DFT (PBEsol) gives rock-salt LaSb [Fm-3m] a volume per atom of 34 Å^3/atom. Experimentally, it has a volume of 34.17 Å³/atom (diffraction).
DFT (PBEsol) gives monoclinic C1 Mg1 Se1 Sn1 [C2] a volume per atom of 21 Å^3/atom.
DFT (PBEsol) gives cubic Ge1 Rh1 [F-43m] a volume per atom of 20 Å^3/atom. In the lab, Ge1 Rh1 (Pnma) shows a volume of 15.01 Å³/atom (diffraction).
DFT (PBEsol) gives Ti2CrIr2NiAl2 [P-4m2] a volume per atom of 13 Å^3/atom.
r2SCAN meta-GGA predicts that CaNi2AlGa [I-4m2] has a volume per atom of 16 Å^3/atom.
SG4 gives Mg2Be4Se3Te3 [P3m1] a volume per atom of 22 Å^3/atom.
optB88-vdW gives SnS [Imm2] (-2% uniaxial strain along [001]) a volume per atom of 26 Å^3/atom. In the lab, unstrained SnS (Pnma) shows a volume of 24.31 Å³/atom (diffraction).
r2SCAN meta-GGA predicts that WC-type ZrTe (+1.2% [11-20] uniaxial strain) has a volume per atom of 24 Å^3/atom. As measured, unstrained ZrTe (P-6m2) has a volume of 23.68 Å³/atom (diffraction).
HSE06 hybrid DFT gives cubic Ge1 O5 Pb3 [P-43m] a volume per atom of 17 Å^3/atom. Experiment gives Ge1 O5 Pb3 (P21) a volume of 16.69 Å³/atom (diffraction).
DFT (PBEsol) predicts that monoclinic Nb2 Ti3 V2 [C2/m] has a volume per atom of 16 Å^3/atom.
r2SCAN meta-GGA predicts that trigonal Ba1 I1 O6 Rh1 [P312] (remark: doubtful: two programs disagree under PBEsol) has a volume per atom of 15 Å^3/atom.
DFT (PBEsol) predicts that tetragonal Li1 Mn1 Sb1 [P4/nmm] (remark: not the ground state) has a volume per atom of 21 Å^3/atom.